Computed values

CsBi4Te6 (C2/m); r2SCAN+D3; formation enthalpy: -0.44 eV atom⁻¹
cubic trivanadium silicide; BEEF-vdW; atomic volume: 13.0 Å3/atom [experiment: volume = 13.15 Å³/atom (diffraction)]